Computed values

SOGGA11 predicts that BiLaO<sub>4</sub> [C2/c, #15] has a m<sub>h</sub>* (harmonic average over directions) of 2.620 m₀.
HSE06+D3 predicts that fcc argon has a calculated smallest direct gap of 10.17 eV and a m<sub>h</sub>* (harmonic average over directions) of 3.548 m₀. In the lab, it shows a band gap of 14.16 eV (limit of the j=3/2 exciton series).
r2SCAN+D3(BJ) predicts that C<sub>9</sub>H<sub>7</sub>As<sub>3</sub> [P-1, #2] (under 2 GPa) has an a-axis lattice constant of 3.792 Å, a b lattice parameter of 9.280 Å, a lattice parameter c of 12.99 Å, a crystal density of 2.545 g/cm3, an avg. NN distance r<sub>NN</sub> of 1.253 Å and a shortest H–X distance (X in the first shell) of 1.079 Å.
SG4 gives RuVLiSi [F-43m, #216] a Voigt–Reuss–Hill shear modulus of 102.5 GPa, a Young's modulus E in the Hill approximation of 261.5 GPa, a C11 of 276.3 GPa, a C12 of 153.4 GPa, a C44 of 144.4 GPa and a Poisson's ratio from the Hill-averaged bulk and shear moduli of 0.276.